Simulation summary

With the study of a defect (r²SCAN+rVV10, against HSE06's band edges), we obtain for Sr on Bi's site in KBiSe2 [R-3m] a defect formation energy (DFE) with EF at the center of the band gap, under defect-favoring growth conditions of 0.13 eV.
With r2SCAN, we obtain for BaNb2O3(PO4)2 [R-3c] a V/N of 13.8 Å³/atom.
Calculations on YOs2 [Fd-3m] with PBE yield an enthalpy of formation of -0.26 eV/atom. In experiments on YOs2 (P63/mmc), the formation enthalpy is -74.4 kJ/mol (powder, direct synthesis calorimetry at 1473 K).
Calculations on BaSr4O5 [C2/m] with r2SCAN yield a computed band gap Eg of 3.41 eV.
With r2SCAN, we obtain for Y5Ni2Pb [Cmcm] (remark: the magnetic order is undecided) a max. atomic moment of 0.06 μ_B, a saturation magnetization of 0.03 T, an absolute spin polarisation at the Fermi level of 21 % and an energy of the lowest non-ferromagnetic order relative to the ferromagnetic state of 1 meV per magnetic atom.
Calculations on chalcopyrite MgSnAs2 [I-42d] with HSE06 yield a computed smallest direct band-gap energy Eg,dir of 1.29 eV.
Calculations on TaCu3Po2Te2 [Cmm2] with HSE06 yield a computed smallest direct band-gap energy Eg,dir of 2.05 eV.
Calculations on ordered CoGa0.5Al0.5 [Fm-3m] with r2SCAN yield a max. atomic moment of 0.69 μ_B, a saturation magnetization of 0.00 T, an absolute spin polarisation at the Fermi level of 0.0 % and an energy of the lowest non-ferromagnetic order relative to the ferromagnetic state of -32 meV per magnetic atom.